Simulation summary

r²SCAN run on AgGa2ZrO6 (P21/c) finished: cell volume per atom = 13 Å³ per atom
r2SCAN+D4 run on tellurium(IV) oxide (#96) finished: cell volume per atom = 15 Å³ per atom; vs observed: volume = 14.66 Å³/atom (diffraction)
r²SCAN run on Sr2Os2O7 (Fd-3m), (111) surface (remark: may be polar) finished: surface energy σ = 1.1 J/m^2
r2SCAN+rVV10 run on GeSiS (#3) finished: cell volume per atom = 21 Å³ per atom
r2SCAN+DMFT at 600 K with a fixed double counting, paramagnetic run on VGaSc2N2 (#194), double counting: fixed, bands: r2scan, kelvin: 600 finished: paramagnetic DMFT band gap = 0.0 eV, largest long-time local moment (z component, paramagnetic DMFT) = 0.69 μ_B, largest instantaneous local magnetic moment along one axis from DMFT = 1.91 μ_B
r2SCAN+rVV10 run on Mg5P2Te2 (#164) finished: heat of formation = -0.9 eV atom⁻¹
r²SCAN run on gamma-copper monoiodide, (331) face finished: surface energy σ = 0.2 J/m^2
r²SCAN run on Mn2TaSi (Fm-3m) finished: net spin moment = 0.2 μ_B/atom